DFT results

With PBEsol, we obtain for MnFeGe (space group P6<sub>3</sub>/mmc) a net magnetic moment of 1.49 μB/atom. With PBEsol, we obtain for PbFCl-type YOCl (+1.5% equibiaxial strain in (001)) (remark: without LO-TO splitting) a highest zone-center phonon frequency of 501 cm-1. Calculations on a free-standing 2D crystal of CdF<sub>2</sub> (ε<sub>biax</sub> = +2% in plane) with PW91 yield an ionization energy of 8.75 eV. In the lab, HfO2 (P21/c) shows a volume of 11.53 Å³/atom (diffraction). With SevenNet-l3i5 (machine-learned potential), we obtain for HfO2 (space group Pca21) a volume of 11.3 Å³/atom. With PBEsol, we obtain for MoNbTaP<sub>3</sub> (space group P-6) a formation energy of -0.95 eV/atom. Calculations on MnMgOS (space group Cm) (uniaxial strain ∥ [100]: +2.4%) with PBE yield a lattice constant a of 6.217 Å, a lattice constant b of 3.234 Å, a lattice constant c of 6.219 Å, a density of 3.732 g/cm³, a mean distance to the nearest neighbour of 2.234 Å and a shortest distance from Mn to its first shell of neighbours of 2.285 Å. Calculations on Ba4ZrSn3O12 (space group Im-3m) with SevenNet-0 (machine-learned potential) yield a volume of 14.9 Å³/atom. Calculations on SnSi4Ge5 (space group I-4m2) (-3.6% biaxial strain in the (001) plane) with PET-OMat-S (machine-learned potential) yield a volume of 22.3 Å³/atom. With PBE, we obtain for TiPbO<sub>2</sub>Se (space group P4/mmm) (cell parameters taken from PbTiO<sub>2</sub>S) a mean distance to the nearest neighbour of 2.251 Å and a mean distance from the Se site to its 6 nearest neighbours of 2.703 Å. With PBE, we obtain for ZnZr<sub>4</sub>GeC<sub>2</sub> (space group P-6m2) a lattice constant a of 3.325 Å, a lattice constant c of 14.07 Å, a density of 6.495 g/cm³ and a mean distance to the nearest neighbour of 2.464 Å. Calculations on MnFe3Ge8 (space group C222) (+2% uniaxial strain along [010]) with PBE yield a net magnetic moment of 0.36 μB/atom. Calculations on YSc2InN4 (space group P4mm) with PBEsol yield a bulk modulus of 182 GPa. In the lab, BiF3 (Pnma) shows a formation enthalpy of -899.6 kJ/mol (solution calorimetry). With LDA, we obtain for orthorhombic BiF<sub>3</sub> a formation energy of -2.50 eV/atom. With revPBE, we obtain for InBP<sub>2</sub> (space group P3m1) a volume of 18.7 Å³/atom. With LDA, we obtain for VMnC<sub>2</sub> (space group P-6m2) (uniaxial strain ∥ [0001]: -3%) a volume of 8.0 Å³/atom. Calculations on a free-standing 2D crystal of SnZrSe<sub>4</sub> with PW91 yield a work function of 5.85 eV.